Within WC, AuAsSn2O6 (Pmm2) (on the lattice of AuSbSn2O6) (remark: doubtful: the gap is so narrow that the bands may be crossed or inverted) is found to have a calculated energy gap of 0.04 eV. Within LDA, MgZn3O4 (Cm) (+2.4% biaxial strain in the (100) plane) is found to have a calculated energy gap of 1.29 eV. Experimentally, MgZn3O4 (alloy, P63mc) has a band gap of 3.83 eV (film, optical absorption). Within GLLB-SC, AlIn2Sb3 (No. 119) (+1% biaxial strain in the (001) plane, other dimensions held) is found to have a calculated energy gap of 0.48 eV. Within GFN1-xTB (tight binding), Ge3Si2C (No. 8) (+3% shear strain between [001] and [010]) (remark: doubtful: the cells may differ in a second way, such as a distortion that only some of them made, so their differences needn't come from the stated change) is found to have a calculated energy gap of 0.00 eV. Within PBE, TaSi7C8 (No. 160) (+2.4% uniaxial strain along [0001]) is found to have a calculated energy gap of 0.00 eV. AlScN2 (No. 123) was studied in GW (G0W0@PBE), where its calculated energy gap equals 1.63 eV. RuOS (No. 31) (-0.8% biaxial strain in the (001) plane) was studied in HSE06@PBE, where its calculated energy gap equals 2.74 eV. Mg2SnSiO6 (R3) (on the lattice of Mg2SnGeO6) was studied in LAK, where its calculated energy gap equals 4.27 eV.